First-principles data

Compound & Symmetry & Case & Functional & Volume [Å³/atom] & experiment \\
\hline
ordered Cd$_{0.8}$Hg$_{0.2}$Se & R3m & external pressure of 2 GPa & PBEsol0+SOC & 27.0 & - \\
AuAs & Cmcm & - & r2SCAN+D4 & 21.3 & - \\
ordered Ga$_{0.75}$Al$_{0.25}$P & P-4m2 & -0.75% isotropic strain within the (001) plane & BEEF-vdW & 20.8 & - \\
antimony(III) oxide fluoride & P2$_1$ & - & rVV10 & 16.2 & SbOF (Pnma): volume 16.62 Å³/atom (diffraction) \\
Ga$_6$CuZn$_2$Ti$_3$ & C2/m & - & SOGGA11 & 15.8 & - \\
tungsten diphosphide & Cmc2$_1$ & -1% isotropic strain within the (001) plane & HSE06 & 14.3 & unstrained WP2 (Cmc21): volume 14.64 Å³/atom (diffraction) \\
Ga$_4$SSe$_3$Te$_2$ & R3m & - & r2SCAN+D3(BJ) & 23.0 & - \\
In2AlGaB2N6 & P1 & at 1.5 GPa & r2SCAN & 11.0 & - \\
PbSi$_2$CGe$_2$ & Imm2 & - & r2SCAN & 21.7 & - \\
Ti4Pt4Si3Ge & P-43m & - & PBEsol & 16.8 & - \\
Lu4N2S2Se & C2/m & - & PBEsol & 19.7 & - \\
Co$_2$CrVTa$_2$ & C2/m & - & r2SCAN+rVV10 & 13.2 & - \\
In$_4$Al$_3$P$_6$Bi & Cm & - & PET-MAD-S 1.6 (machine-learned potential) & 24.8 & - \\
PdF2-type magnesium difluoride & - & external pressure of 4 GPa & LDA & 9.3 & MgF2 (P42/mnm) at ambient pressure: volume 10.73 Å³/atom (diffraction) \\
Hg$_2$MgTe$_3$ & Imm2 & external pressure of 2 GPa & PET-OMat-S (machine-learned potential) & 34.2 & - \\
GaPd$_3$ & Pm-3m & - & r2SCAN & 14.7 & - \\